Computed values

## BaCo2O5Y (space group No. 123), spins ferromagnetic
PBEsol results
net magnetic moment μ: 0.18 μB per atom

## Ta2Nb2SiC2 (space group R3m), R3m order with 29% unlike pairs
r²SCAN results
electronic density of states near the Fermi level (within about 0.4 eV): 0.570 states/eV per atom
energy relative to the R3m ordering with 43% unlike pairs: -7.521 meV/atom

## Sc2SeTe2 (space group R-3m)
sX-LDA results
calculated bandgap energy: 0.58 eV

## Cs2I6InLa (space group No. 123)
LDA results
remark: doubtful: it includes the strain energy of another functional's geometry
formation enthalpy: -1.53 eV/atom

## ilmenite-type LiNbO3 (space group R-3)
HSE06 results
formation enthalpy: -2.69 eV/atom
measured: LiNbO3 (rhombohedral, R3c): formation enthalpy = -1342 kJ/mol (powder, 298 K, oxide melt solution calorimetry with thermochemical cycle)

## C5H6N2O5 (space group No. 2)
HSE06+D3(BJ) results
remark: doubtful
CBM effective mass: 6.92 m₀

## barium zirconate (BaZrO3) (space group No. 140), +6.75% shear strain between [100] and [001]
optPBE-vdW results
median photon energy hν for optical transitions: 7.948 eV
total energy per atom referenced to zero strain: 17.84 meV/atom
shear stress σ_s: 5.671 GPa

## Hf2VS2Se4 (space group P-3m1), -0.8% uniaxial strain along [0001]
r2SCAN+D3(BJ) results
net magnetic moment μ: 0.12 μB per atom

## F6FeGaIn (space group No. 5)
HSE06 results
formation enthalpy: -2.49 eV/atom

## CFe2Ga (space group No. 194)
PBEsol results
remark: not the ground state
bulk modulus K: 204 GPa

## Al5Ru6Si (space group No. 65)
HSE06 results
formation enthalpy: -0.87 eV/atom

## Ca2Pt2GaSn3 (space group Cm), at 1 GPa
HISS+SOC results
electronic density of states near the Fermi level (within about 0.2 eV): 0.245 states/eV per atom